Simulation summary

| compound | symmetry | system | theory | remark | result | expt. |
|---|---|---|---|---|---|---|
| MoCuAl | No. 107 | - | r²SCAN | - | (ρλ)_ab 9.773 10⁻¹⁶ Ω m²; out-of-plane (c-axis) ρλ product 16.48 10⁻¹⁶ Ω m² | - |
| LaTaO4 | Cmc21 | - | HSE06 | - | computed energy band gap 5.0 eV | - |
| Hf2Ta3NbC4 | C2 | - | PBEsol | - | electronic density of states near the Fermi level (within about 0.4 eV) 0.319 states/eV per atom; Voigt–Reuss–Hill shear modulus 141.6 GPa; modulus of elasticity (Hill average) 351.7 GPa; maximum phonon frequency at Γ (simulation cell) 710.0 cm^-1; excess enthalpy over a mechanical mixture of Immm HfNb2C2 and Immm HfTa2C2 -1.376 meV/atom; νH 0.242 | - |
| Ti2TaMo3 | No. 65 | +2% [100] uniaxial strain, lateral dimensions fixed | LDA | - | electronic density of states near the Fermi level (within about 0.2 eV) 1.380 states/eV per atom; E_strained − E_unstrained 4.815 meV/atom; uniaxial stress (tension positive) 5.174 GPa | - |
| chalcopyrite MgSiP2 | - | - | DSH | - | computed energy band gap 2.2 eV | band gap 2.2 eV |
| Mo3Ir | Pm-3n | -2% uniaxial strain along [111] | TPSS | - | computed energy band gap 0.0 eV | unstrained Mo3Ir (Pm-3n): band gap 0 eV (a metal, no gap) |
| MoIr | No. 65 | - | HSE06 | - | electronic density of states near the Fermi level (within about 0.2 eV) 0.611 states/eV per atom; average band velocity magnitude at EF 4.619 10⁵ m/s | - |
| Sc6AsP2Se3 | C2/m | - | r²SCAN | - | formation energy -1.8 eV atom⁻¹ | - |
| Mg2CdZnO4 | No. 166 | ε_[0001] = +1%, uniaxial | PBEsol | - | lattice parameter a 3.064 Å; c 30.68 Å; density ρ 5.798 g cm⁻³; avg. NN distance rNN 2.153 Å; shortest Mg–neighbor distance in the first coordination shell 2.117 Å; longest center-to-vertex distance in the Mg coordination polyhedron 2.132 Å | - |
| CsCl-type YAl | - | - | HSE06 | - | electronic density of states near the Fermi level (within about 0.4 eV) 0.323 states/eV per atom | - |
| wurtzite-derived Zn3MoN4 | - | -3% biaxial strain in (001), no Poisson relaxation | r²SCAN0 | - | computed minimum direct band gap 4.564 eV | - |
| Zn3CdSSeTe2 | No. 8 | - | r²SCAN+D3(BJ) | doubtful: it includes the strain energy of another functional's geometry | excess enthalpy over a mechanical mixture of I-42m Cd4SSeTe2 and I-42m Zn4SSeTe2 6.661 meV/atom | - |